Simulation summary

Cs2AgVS4 (Fddd)
functional: BEEF-vdW
a: 5.952 Å
length of lattice vector b: 14.433 Å
lattice parameter c: 24.962 Å
expt.: a = 5.846, b = 13.943, c = 24.241 Å (on the paper's own axes)